Computed values

Task: estimate the r²SCAN result for Y2Sc4C3Bi3 (C2/c).
Answer: volume 20.1 Å³ per atom

Q: What does r²SCAN+rVV10 give for monoclinic Rb2Y2NpS6 (C2/m)?
A: The volume is 29.3 Å³ per atom.

Q: What does r²SCAN+U give for triclinic AgCr2O6 (P-1)?
A: The volume is 14.9 Å³ per atom.

Task: estimate the r²SCAN+rVV10 result for monoclinic K2PbPuS4 (P2/m).
Answer: volume 27.1 Å³ per atom

Q: What does r²SCAN+rVV10 give for monoclinic Ca2PbHgCl8 (P2/m)?
A: The volume is 27.9 Å³ per atom.

Q: What does r²SCAN+rVV10 give for triclinic C24H16HgMn2N4S6Sb2 (P-1)?
A: The volume is 12.5 Å³ per atom.

Task: estimate the r²SCAN result for tetragonal Cu6NbVSe8 (P-42m).
Answer: volume 22.2 Å³ per atom

Task: estimate the r²SCAN result for hexagonal SrC6 (P63/mmc).
Answer: volume 11.4 Å³ per atom

Q: What does r²SCAN+rVV10 give for C22H24N6O12Zn2 (P-1)?
A: The volume is 9.1 Å³ per atom.

Task: estimate the r²SCAN+rVV10 result for orthorhombic Na5AsS4Cl2 (Amm2).
Answer: volume 24.1 Å³ per atom

Task: estimate the r²SCAN result for Rb3TiF7 (P4/mbm).
Answer: volume 17.6 Å³ per atom
Experimentally, it has a volume of 18.28 Å³/atom (diffraction).

Q: What does r²SCAN give for orthorhombic Sc6InAl5 (Immm)?
A: The volume is 19.7 Å³ per atom.